Computed values

A neutral Te-site vacancy in BiNaGeTe3 (P3m1) (in the tellurium-rich limit) was studied in r²SCAN+rVV10, where its formation energy equals 1.87 eV. Within r2SCAN, Fe2TbGeN (Cmcm) is found to have a bulk modulus of 139 GPa. Measurements on Hg2GeSe4 (I-4) find a volume of 25.87 Å³/atom (150 K, diffraction). Hg2GeSe4 (I-4) was studied in r²SCAN+rVV10, where its volume equals 26.4 Å³/atom. Sc2V2O7 (C2/m) was studied in r²SCAN+U, where its shear modulus equals 55 GPa and its Young's modulus equals 147 GPa.